Experimentally, CuInO2 (R-3m) has a = 3.292, c = 17.388 Å (diffraction). Within BLYP, delafossite CuInO2 (R-3m) is found to have a lattice constant a of 3.409 Å and a lattice constant c of 17.603 Å. Experiment gives LiPd2Ge (Fm-3m) a = 6.008 Å (Heusler L21, 300 K, powder XRD). Within HSEsol, Heusler LiPd2Ge (Fm-3m) is found to have a lattice constant a of 5.962 Å. BaLa2In2Se7 (Pbam) was studied in PBE0, where its lattice constant a equals 12.215 Å, its lattice constant b equals 13.033 Å and its lattice constant c equals 4.208 Å. In experiments on Tl2TeBr6 (P4/mnc), a = 7.468, c = 10.682 Å (diffraction). Within OFR2, Tl2TeBr6 (P4/mnc) is found to have a lattice constant a of 7.261 Å and a lattice constant c of 10.965 Å.